DFT results

Q: What does PBEsol give for Nb8Al (I4/mmm, tetragonal) (in the Nb8In lattice)?
A: The single-crystal elastic constant C33 is 220.9 GPa, the single-crystal elastic constant C44 is 39.09 GPa and the Voigt-Reuss-Hill Poisson ratio ν_VRH is 0.409.

Q: What does HSE06 give for Ca3CdS4 (Pmmm, orthorhombic) (remark: doubtful)?
A: The harmonic mean of the directional hole effective masses is 0.736 m₀.

Q: What does PBEsol give for NaLaTi2O6 (R3)?
A: The harmonic mean of the directional hole effective masses is 2.504 m₀.

Task: estimate the r²SCAN result for Sn3SeTe2 (P-3m1, trigonal) ([0001] axis strained uniaxially by +0.5%).
Answer: volume per atom 30.6 Å³/atom

Experimentally, RhGe (Pnma) has a formation enthalpy of -113.8 kJ/mol (direct synthesis calorimetry).
Q: What does AM05 give for RhGe (F-43m)?
A: The E_form is 0.08 eV per atom.

Task: estimate the HSE06 result for LaHfSbO6 (P312, trigonal) (biaxially strained by +1% in the (11-20) plane).
Answer: theoretical bandgap 5.19 eV

Q: What does SevenNet-0 (machine-learned potential) give for Sc4Co3 (R-3m, rhombohedral) (in the Sc4Ir3 lattice)?
A: The Voigt–Reuss–Hill shear modulus is 23.01 GPa, the Young's modulus E in the Hill approximation is 60.42 GPa, the single-crystal elastic constant C11 is 94.66 GPa, the single-crystal elastic constant C12 is 46.43 GPa, the single-crystal elastic constant C13 is 41.63 GPa and the single-crystal elastic constant C33 is 56.37 GPa.

Q: What does HSE06 give for CsRbK2Ca4Bi4 (I4mm) (on the lattice of CsRbK2Ca4Sb4)?
A: The theoretical minimum direct energy gap is 1.690 eV.